Simulation summary

vdW-DF gives the (11$\bar{2}$0) hexagonal Na$_2$TaVSe$_4$ surface (P$\bar{6}$m2) (8.6 Å film) a work function of 4.04 eV.
MACE-MPA-0+D3(BJ) (machine-learned potential) gives Rb2NaMnH6 (P-3m1) a lowest optical phonon at the zone centre (negative if imaginary) of 67.18 cm⁻¹.
r2SCAN gives tetragonal Pd$_6$AgBi (P4/mmm) a bulk modulus of 151 GPa.
LAK gives monoclinic Mg$_4$TeS$_3$ (Cm) an energy of mixing from MgTe and MgS in the P63mc structure of 61.70 meV/atom.
BEEF-vdW gives orthorhombic NaSr$_3$Sb$_2$H (Immm) a hole mass (harmonic mean over directions) of 0.291 m_e.
r2SCAN gives the (001) orthorhombic IrAl$_2$ surface (Cmcm) (12.4 Å film) a surface energy of 1.84 J/m².
PET-MAD-S 1.6 (machine-learned potential) predicts that tetragonal Pt$_2$AuGa$_2$ (P4/mbm) has a formation energy of -0.51 eV per atom.
HISS predicts that the (11$\bar{2}$0) rhombohedral Sr$_2$P surface (R$\bar{3}$m) (6.7 Å film) has a computed band gap of 0.00 eV.
PBEsol predicts that the (11$\bar{2}$0) rhombohedral AgCuZn$_2$ surface (R$\bar{3}$m) (6.9 Å film) has a surface energy of 1.28 J/m².
HSEsol gives orthorhombic La$_2$Pt$_3$As (Fmmm) a density of states within about 0.4 eV of the Fermi level of 0.349 states/eV per atom.
PET-MAD-S 1.6 (machine-learned potential) gives tetragonal NbW$_4$Mo$_5$ (P4/mmm) a lowest optical phonon at the zone centre (negative if imaginary) of 49.27 cm⁻¹.
PBEsol gives monoclinic Pb$_6$S$_2$TeSe$_3$ (Cm) a bulk modulus of 54 GPa.
HSE06 predicts that the (110) tetragonal V$_4$CrMn surface (P4/mmm) (6.1 Å film) has a work function of 4.86 eV.
r2SCAN+D4 predicts that a neutral O vacancy (site 4 of 6) in Ca4LuB3O10 (Cm) (36-atom cell) has a computed widest gap near the Fermi level of 2.868 eV and a computed gap between filled and empty levels of 2.868 eV.
r2SCAN+rVV10 predicts that cubic MnO$_2$ (Fd$\bar{3}$m) (remark: not the ground state) has a largest spin moment on one atom of 2.699 μB. Measurements on MnO2 (rutile, P42/mnm) find an ordered moment of 2.34 μB (for Mn, neutron scattering).
r2SCAN gives monoclinic MgZn$_7$SSe$_7$ (Cm) a formation energy of -0.93 eV per atom.
HSE06 predicts that orthorhombic Sc$_2$ZnAl$_3$ (Pmm2) has a density of states within about 0.4 eV of the Fermi level of 0.368 states/eV per atom, a shear modulus (Hill average) of 73.51 GPa, a Young's modulus (Hill average) of 172.1 GPa and a Poisson's ratio (Hill average) of 0.171.
r2SCAN predicts that Vac$_{\mathrm{O}}^{0}$ (site 2 of 4) in monoclinic KLuW$_2$O$_8$ (24-atom cell) has a net spin moment of the cell of 2 μB.
PBEsol gives Vac$_{\mathrm{Sn}}^{0}$ in orthorhombic SnAl$_2$O$_4$ (Ama2) (42-atom cell, from the pure elements) a formation energy of 4.28 eV.
LDA gives the (10$\bar{1}$0) trigonal K$_2$Pb$_2$Ge$_2$O$_7$ surface (P$\bar{3}$) (15.0 Å film) a computed band gap of 2.46 eV.
HSE06 predicts that the (001) surface of Hf3N4 (C2/m) (5.4 Å film) has a computed smallest direct gap of 3.139 eV. Experiment gives bulk Hf3N4 (I-43d) a band gap of 2.05 eV (soft X-ray absorption and emission spectroscopy).
PBEsol predicts that the (110) full-Heusler HfNi$_2$Sn surface (6.6 Å film) has a work function of 4.27 eV.
PBEsol predicts that VCrFe10Pd4 (Cmmm) (remark: doubtful) has a net magnetic moment of 1.27 μB per atom.
r2SCAN gives the (11-20) surface of CaCu2As2 (P-3m1) (6.0 Å film) a mean distance to the nearest neighbour of 2.481 Å, a distance between the film's outermost nuclei of 4.103 Å and a shortest distance between two atoms of 2.357 Å.